compound; system; functional; volume [Å³ per atom]; experiment
wurtzite BP; ε_[0001] = +1%, uniaxial; GFN1-xTB (tight binding); 12.1; unstrained BP (F-43m): volume 11.68 Å³/atom (diffraction)